Pb2MgZn7Sn2O8 (P1, no. 1) / r2SCAN+rVV10 / V/N 16 Å^3/atom
Ag8HgIn8GeTe7S7 (P1) / HSEsol / net magnetic moment μ 0.0 μ_B/atom
BaThZr5Pb (Cmcm) / DFT (PBEsol) / net magnetic moment μ 0.0 μ_B/atom
DyPaO4 (I4_1/amd, no. 141) / r2SCAN meta-GGA / bulk elastic modulus 214 GPa
Th10Bi7 (P-31m) / r2SCAN+rVV10 / V/N 31 Å^3/atom
Ag8Ir8O27 (R3m, no. 160) / r2SCAN meta-GGA / G 81 GPa / modulus of elasticity in tension 209 GPa
HfTi2Ni2(20-1) slab (C2/m, no. 12), no spin / r2SCAN meta-GGA / γ_surf 1.9 J/m^2
GeSeS (P4_2/nmc, no. 137) / r2SCAN meta-GGA / calculated bandgap 0.8 eV
SrSeO3 (P2_1/c, no. 14) / r2SCAN+rVV10 / enthalpy of formation -2.1 eV per atom; vs measured: SrSeO3 (phase not stated): formation enthalpy -250.4 kcal/mol (298 K)
Re16CuB24 (P-3m1, no. 164) / r2SCAN meta-GGA / V/N 10 Å^3/atom
Li2Si2O3Se2 (P2, no. 3) / r2SCAN meta-GGA / net magnetic moment μ 0.0 μ_B/atom
NaSbSe2 (C2/c, no. 15) / r2SCAN meta-GGA / clamped-ion permittivity ε∞ computed with the r2SCAN functional 9.67
C15 NbCo2(331) slab (Fd-3m, no. 227) / r2SCAN meta-GGA / γ_surf 2.8 J/m^2
Be2PoTe (P3m1, no. 156) / HSE06 hybrid DFT / calculated bandgap 2.5 eV
KNbTe2 (Cm, no. 8) / r2SCAN+rVV10 / net magnetic moment μ 0.0 μ_B/atom
MnIrP (Pnma) / r2SCAN meta-GGA / calculated bandgap 0.0 eV
Ba2GaSbO6 (Fm-3m) / evGW0 / calculated bandgap 2.8 eV
Cu2O (Cmme, no. 67) / r2SCAN+U+rVV10 / calculated bandgap 1.0 eV; vs measured: Cu2O (cuprite, Pn-3m): band gap 2.17 eV
Cr2GeO6(103) slab (Pmn2_1, no. 31) / r2SCAN meta-GGA / γ_surf 1.3 J/m^2
CrB-type YSi (Cmcm, no. 63) / r2SCAN meta-GGA / V/N 22 Å^3/atom
BiInTeO6 (P312, no. 149) / r2SCAN+rVV10 / G 56 GPa / modulus of elasticity in tension 148 GPa
Rb2MgCdF6 (P4/mmm, no. 123) / r2SCAN meta-GGA / hole self-trapping energy 1.37 eV / separation between the STH level and the top of the valence band 4.02 eV / activation energy for hole hopping 0.59 eV
TiV2MoO10 (P2_1, no. 4) / r2SCAN+U / Li insertion capacity 65 mAh/g
Na3MnCr3S8 (R-3m, no. 166) / PET-OMat corrected by r2SCAN, by classical dynamics / Ea for Na diffusion (2% Na-site vacancies, DFT-corrected MLIP-MD) 0.58 eV / log10 of the Na tracer diffusion coefficient (or its upper bound) at 600 K with 2% Na vacancies, from MD with a DFT-corrected potential -7.08 cm²/s / logarithm of the sodium ion conductivity (or its upper limit) at 600 K with 2% vacancies on the sodium sublattice -2.35 log₁₀ of S/cm
CdSiP2(201) slab (P4_12_12, no. 92) / r2SCAN+rVV10 (remark: may be polar) / γ_surf 0.8 J/m^2
BaCuSF (P4/nmm, no. 129) / HSE06 hybrid DFT / calculated smallest valence-to-conduction band separation at the same k-point 2.76 eV / calculated Eg^SOC 2.76 eV; vs measured: band gap 3.2 eV (298 K, bulk sample, undoped), optical gap 3.2 eV (at about 300 K)
ZnTa3S6 (P6_3/mcm, no. 193) / DFT (PBEsol) / net magnetic moment μ 0.0 μ_B/atom
La4Pt9Ga24 (C2/m, no. 12) / r2SCAN meta-GGA / V/N 18 Å^3/atom
WP (P-6m2, no. 187) / r2SCAN meta-GGA / V/N 14 Å^3/atom; vs measured: WP (Pnma): volume 14.39 Å³/atom (diffraction)
AgAsO2F2 (Cmmm), (010) surface / r2SCAN meta-GGA / VBM depth below vacuum 7.1 eV
2H-CuAlO2 (P6_3/mmc, no. 194) / r2SCAN+U / net magnetic moment μ 0.0 μ_B/atom
Cu3Cd2Zn2Al3Te8Se2 (C2), interstitial H / the study of a defect in DD-RSH-CAM (with r2SCAN's lattice and size correction) / depth of the defect donor level below the conduction band edge (DD-RSH-CAM functional) 1.11 eV / DD-RSH-CAM acceptor transition level of the defect relative to the valence band maximum 1.04 eV / depth of the deepest CTL from the closest band edge (DD-RSH-CAM functional) 1.04 eV / H⁺ interstitial formation energy for EF at the top of the valence band (DD-RSH-CAM, chemical potential set by H2 gas) 0.99 eV